First-principles data

## orthorhombic Ba2 Sn1(010) surface (Pnma), 11.1 Å thick layer
HSE06 hybrid DFT results
ionization energy: 2.52 eV

## hexagonal Mo1 Ru1(11-20) surface (P-6m2), 9.6 Å thick layer
BLYP results
work function: 3.98 eV

## rhombohedral Al1 As2 Cu1 Li2(11-20) surface (R3m), 4.1 Å thick layer
PET-MAD-S 1.6 (machine-learned potential) results
surface energy: 0.56 J/m²

## Ta2TiVC4 (C2/m)
PET-OMAD-S (machine-learned potential) results
bulk modulus: 282 GPa

## orthorhombic C1 Mo2 N3 Ti2(100) surface (Imm2), 4.3 Å thick layer
DFT-LDA results
remark: doubtful: it includes the strain energy of another functional's geometry
surface energy: 3.27 J/m²

## triclinic Bi1 Sb3 Te6 (P1), As_Te defect (site 3 of 6), substituted fraction x = 1/18
r2SCAN+D3(BJ) results
substitution energy: 0.89 eV

## 10H-PbI2 (P3m1), sheet, 2 layers
PBE0@PBE results
calculated band gap: 3.83 eV
experiment: PbI2 (R-3m): band gap 2.98 eV (film, 1 layer, scanning tunnelling spectroscopy)

## cubic Cd1 Zr3(111) surface (Pm-3m), 7.6 Å thick layer
GGA-PBEsol results
surface energy: 1.77 J/m²

## SiGe5 (I-4m2)
HSE06@PBE results
calculated band gap: 0.92 eV

## monoclinic C1 Ge2 Si2 Sn1(010) surface (Cm), 5.5 Å thick layer
DFT-LDA results
remark: doubtful: it includes the strain energy of another functional's geometry
surface energy: 1.09 J/m²

## rhombohedral C1 Ge1 Si2 (R3m), P_Ge defect, 14.3% P substitution
GGA-PBE results
lattice constant a: 3.566 Å
lattice constant c: 17.59 Å
mean distance from the doped site to its 4 nearest neighbours: 2.059 Å
change in volume per atom: -0.534 %

## orthorhombic Ag1 Ca2 Ge1(010) surface (Amm2), 3.9 Å thick layer
GGA-PBE results
work function: 2.31 eV